| formula | symmetry | system | theory | volume [Å³/atom] | experimental value |
|---|---|---|---|---|---|
| rhombohedral Cu5Ge | R32 | +1.5% uniaxial deformation along [11-20] | r2SCAN | 12.1 | - |
| hexagonal Ti4SnC2Se | P-6m2 | external pressure of 5 GPa | TM | 13.6 | - |
| Ba2CoCuN2 | Pmmm | - | r2SCAN | 19.2 | - |
| tetragonal SrHF | P4/nmm | - | PBEsol | 16.1 | - |
| trigonal Hf2Sn3S4Se6 | P3m1 | -0.75% (0001) biaxial strain | PET-OMat-S+D3(BJ) (machine-learned potential) | 23.8 | - |
| rhombohedral Sc4Ag2CuAl | R-3m | - | r2SCAN | 19.2 | - |
| orthorhombic NaAgS | Cmme | - | PBEsol | 23.6 | - |
| MgGa2HfO6 | R3 | +1.5% uniaxial strain along [0001] | HSE06 | 10.6 | - |
| rhombohedral Au3Cu2 | R-3m | - | r²SCAN+SOC | 15.3 | - |
| triclinic As4SeO7 | P-1 | - | MACE-MPA-0+D3(BJ) (machine-learned potential) | 17.0 | - |
| WInCl6 | F-43m | - | r2SCAN | 29.1 | - |
| cubic TiIrCoCu | F-43m | - | r2SCAN | 13.2 | - |
| Al9In3N2 | P-3m1 | - | HSEsol | 17.1 | - |
| monoclinic CeWO4 | C2/c | - | SevenNet-0 (machine-learned potential) | 13.5 | - |
| monoclinic Fe3Co4Pd | Pm | -1.5% (001) biaxial strain | EAM (force field) | 11.6 | - |
| SnC2N2Se2 | P-1 | at 2 GPa | r²SCAN+rVV10 | 19.1 | - |
| Ti3Nb2C4 | C2/m | - | PET-MAD-S 1.6 (machine-learned potential) | 11.7 | - |
| tetragonal ScPt5Sb | P4/mmm | external pressure of 3 GPa | r2SCAN | 17.0 | - |
| tetragonal MgLiP | P4/nmm | - | HSE06 | 15.8 | - |
| γ-TiAl | - | - | r2SCAN | 16.1 | - |
| cubic ErOH | F-43m | - | PBEsol | 11.6 | - |
| tetragonal Hf5WZn2 | I4/mmm | - | r2SCAN | 19.1 | - |
| monoclinic ZrW2MoSe3S5 | Pm | +0.5% uniaxial deformation along [100] | r²SCAN+D3(BJ) | 20.0 | - |
| C4H5BrN2O | P-1 | at 2 GPa | HSE06+D3(BJ) | 9.8 | C4H5BrN2O (P-1) at ambient pressure: volume = 11.53 Å³/atom (293 K, diffraction) |